With HSE, we obtain for tetragonal Y4Ti4Sn3Ge (I4mm) an electronic density of states near the Fermi level (within about 0.4 eV) of 0.411 states/eV per atom, a DOS spin polarization near EF of -18.30 % and a max. atomic spin moment ms of 0.934 Bohr magnetons.

With AM05, we obtain for cubic Mn4Pt4BiSb3 (P-43m) an electronic density of states near the Fermi level (within about 0.4 eV) of 0.302 states/eV per atom, a DOS spin polarization near EF of 62.39 % and a max. atomic spin moment ms of 3.836 Bohr magnetons.

Calculations on cubic Pd4Al3In5 (P-43m) with r²SCAN yield an electronic density of states near the Fermi level (within about 0.4 eV) of 0.382 states/eV per atom, a highest zone-center phonon frequency of the computed cell of 225.1 cm⁻¹ and a ΔH_mix relative to PdAl2 (Fm-3m) and PdIn2 (Fm-3m) of 60.35 meV per atom.

With HSE, we obtain for orthorhombic Lu4Pd3PtP4 (Fmm2) an electronic density of states near the Fermi level (within about 0.4 eV) of 0.277 states/eV per atom and a ΔH_mix relative to LuPtP (P-6m2) and LuPdP (P-6m2) of 0.682 meV per atom.

With HSE, we obtain for orthorhombic RuSi (Pnma) an electronic density of states near the Fermi level (within about 0.4 eV) of 0.445 states/eV per atom.

With DFT-LDA, we obtain for Ca2Pd2Zn (C2/m) an electronic density of states near the Fermi level (within about 0.4 eV) of 0.405 states/eV per atom.

With WC, we obtain for tetragonal Nb3Al (P4/mmm) an electronic density of states near the Fermi level (within about 0.4 eV) of 0.727 states/eV per atom.

With HSE, we obtain for orthorhombic TiMo2Al9 (Fmmm) an electronic density of states near the Fermi level (within about 0.4 eV) of 0.257 states/eV per atom, a Hill-averaged shear modulus GH of 104.8 GPa, a Young's modulus (Voigt–Reuss–Hill average) of 251.4 GPa, an isotropic Poisson ratio (VRH) of 0.200, a polycrystalline longitudinal elastic wave velocity vl of 7.921 km s⁻¹ and a speed of sound (shear waves, polycrystal) of 4.852 km s⁻¹.

With MVS, we obtain for TaWMo2S8 (P3m1) an electronic density of states near the Fermi level (within about 0.4 eV) of 0.173 states/eV per atom.

Calculations on Nb4TaTi3Si4 (C2/m) with GGA-PBEsol yield an electronic density of states near the Fermi level (within about 0.4 eV) of 0.610 states/eV per atom, a Hill-averaged shear modulus GH of 83.99 GPa, a Young's modulus (Voigt–Reuss–Hill average) of 218.3 GPa, a highest zone-center phonon frequency of the computed cell of 422.7 cm⁻¹, an isotropic Poisson ratio (VRH) of 0.300 and a polycrystalline longitudinal elastic wave velocity vl of 6.406 km s⁻¹.

With DFT-LDA, we obtain for orthorhombic Mn3Fe2NiAl6 (Cmmm) an electronic density of states near the Fermi level (within about 0.4 eV) of 0.662 states/eV per atom, a DOS spin polarization near EF of -30.47 % and a max. atomic spin moment ms of 2.189 Bohr magnetons.

Calculations on orthorhombic Cr2MoSi (Ama2) with GGA-PBEsol yield an electronic density of states near the Fermi level (within about 0.4 eV) of 0.657 states/eV per atom, a Hill-averaged shear modulus GH of 147.8 GPa, a Young's modulus (Voigt–Reuss–Hill average) of 373.3 GPa, a highest zone-center phonon frequency of the computed cell of 405.2 cm⁻¹, a ΔH_mix relative to Mo3Si (Pm-3n) and Cr3Si (Pm-3n) of 54.75 meV per atom and an isotropic Poisson ratio (VRH) of 0.263.

With GGA-PBEsol, we obtain for orthorhombic ScNi4Al (Cmmm) an electronic density of states near the Fermi level (within about 0.4 eV) of 0.687 states/eV per atom.

Calculations on monoclinic RhCu3Ag (Cm) with r²SCAN yield an electronic density of states near the Fermi level (within about 0.4 eV) of 0.571 states/eV per atom, a highest zone-center phonon frequency of the computed cell of 217.6 cm⁻¹ and a ΔH_mix relative to RhCu4 (I4/m) and RhAg4 (I4/m) of 65.32 meV per atom.

With HISS, we obtain for orthorhombic MnB2 (Cmmm) (remark: not the ground state; doubtful: it relaxed to a cell whose proportions differ from the given one's by over 8%) an electronic density of states near the Fermi level (within about 0.4 eV) of 0.185 states/eV per atom, a DOS spin polarization near EF of 18.40 % and a max. atomic spin moment ms of 4.153 Bohr magnetons. When MnB2 (P6/mmm) is measured, the ordered moment is 2.6 μB (powder, for Mn, neutron diffraction).

Calculations on monoclinic SrCa3Pt4Ga2 (C2) with WC yield an electronic density of states near the Fermi level (within about 0.4 eV) of 0.432 states/eV per atom.

With N12, we obtain for ZrPdZn2 (Imm2) an electronic density of states near the Fermi level (within about 0.4 eV) of 0.451 states/eV per atom.

With BLYP, we obtain for orthorhombic Sr2Ag2PSb (Amm2) an electronic density of states near the Fermi level (within about 0.4 eV) of 0.107 states/eV per atom.

Calculations on monoclinic Ca2AgAuP2 (C2/m) with mBEEF yield an electronic density of states near the Fermi level (within about 0.4 eV) of 0.082 states/eV per atom.

With r²SCAN, we obtain for tetragonal Pt8Pd2ZnHg (I4/mmm) an electronic density of states near the Fermi level (within about 0.4 eV) of 1.086 states/eV per atom.

Calculations on hexagonal HfAgGa (P-6m2) with r²SCAN+SOC yield an electronic density of states near the Fermi level (within about 0.4 eV) of 0.503 states/eV per atom.

With GGA-PBEsol, we obtain for tetragonal Ru2CuAl3 (P4/mmm) an electronic density of states near the Fermi level (within about 0.4 eV) of 0.418 states/eV per atom and a highest zone-center phonon frequency of the computed cell of 385.0 cm⁻¹.

Calculations on K3HfZr2Te6 (Cm) with r²SCAN yield an electronic density of states near the Fermi level (within about 0.4 eV) of 0.522 states/eV per atom, a highest zone-center phonon frequency of the computed cell of 207.6 cm⁻¹ and a ΔH_mix relative to KZrTe2 (R3m) and KHfTe2 (R3m) of -2.180 meV per atom.

Calculations on tetragonal CoSi2 (I4/mcm) with DFT-LDA yield an electronic density of states near the Fermi level (within about 0.4 eV) of 0.349 states/eV per atom.

Calculations on tetragonal Sc2MnAgC (P4/mmm) (+1.5% uniaxial strain along [001]) with r²SCAN+rVV10 yield an electronic density of states near the Fermi level (within about 0.4 eV) of 0.481 states/eV per atom and a max. atomic spin moment ms of 3.170 Bohr magnetons.

Calculations on hexagonal TaTiC2 (P-6m2) with HSE yield an electronic density of states near the Fermi level (within about 0.4 eV) of 0.255 states/eV per atom.

Calculations on tetragonal LaCeY6Ag4 (I4/mmm) with PBEsol+SOC (remark: doubtful: the average over energy may be far from the value at the Fermi level itself, and can even change the other way) yield an electronic density of states near the Fermi level (within about 0.4 eV) of 1.453 states/eV per atom.

Calculations on Ir2PdIn3 (P4/mmm) with SCAN yield an electronic density of states near the Fermi level (within about 0.4 eV) of 0.246 states/eV per atom.

Calculations on tetragonal TaCr2 (I4_1/amd) with GGA-PBEsol yield an electronic density of states near the Fermi level (within about 0.4 eV) of 1.054 states/eV per atom.

Calculations on cubic NbRh3 (Pm-3m) with AM05 yield an electronic density of states near the Fermi level (within about 0.4 eV) of 0.637 states/eV per atom.

Calculations on tetragonal ZrTiAs (I4/mmm) with GGA-PBEsol yield an electronic density of states near the Fermi level (within about 0.4 eV) of 0.611 states/eV per atom.

Calculations on monoclinic NaTlFe2S4 (Cm) with r²SCAN (remark: not the ground state; doubtful) yield an electronic density of states near the Fermi level (within about 0.4 eV) of 0.757 states/eV per atom and a highest zone-center phonon frequency of the computed cell of 441.9 cm⁻¹.